wolframite-type ScTaO4, Ce on the Sc site (Ce_Sc), 1 in 4 | DFT (PBEsol) | net spin moment of the cell 1 μB | largest spin moment on one atom 0.799 μB
Y4Ni6TlInGe8 [I-42m] | DFT (r2SCAN) (remark: doubtful: the k-mesh, or the interpolation on it, may be too coarse) | lattice constant a 5.788 Å | lattice constant c 20.61 Å
tetragonal LaVO4 [I4_1/amd] | hybrid DFT (HSE06) | calculated widest gap near the Fermi level 4.584 eV | calculated gap between filled and empty levels 4.584 eV [experiment: LaVO4 (monoclinic monazite, P21/c): band gap = 3.4 eV (powder, 300 K, diffuse reflectance)]
V4AuSiC2 [P-6m2] | r²SCAN+SOC | density of states within about 0.4 eV of the Fermi level 0.672 states/eV per atom
(100) Ga6PAs5 surface [C2], 17.9 Å film | DFT (r2SCAN) | ionization potential 5.2 eV
Mg2ZnS3 [Cc], In on the Zn site (In_Zn), 1 in 6 | DFT (r2SCAN) | net spin moment of the cell 1 μB | largest spin moment on one atom 0.236 μB
(001) NbRu6Al5 surface [Immm], 12.7 Å film | DFT (r2SCAN) | work function 4.7 eV
Al3BNP3 [Cm] | hybrid DFT (HSE06) | electron effective mass 0.24 m_e